DFT results

| Formula | Symmetry | Theory | Lattice parameter a [Å] | c-axis lattice parameter [Å] | Calculated density [g/cm^3] | ⟨d_NN⟩ [Å] | Minimum first-shell distance around Ag [Å] | d_max from Ag to its first coordination shell [Å] | experiment |
|---|---|---|---|---|---|---|---|---|---|
| hcp elemental silver | P63/mmc | DFT (PBE) | 2.937 | 4.783 | 10.03 | 2.931 | 2.931 | 2.937 | a = 2.93, c = 4.79 Å (diffraction); Ag (cubic close-packed, Fm-3m): density = 10.5 g/cm³ |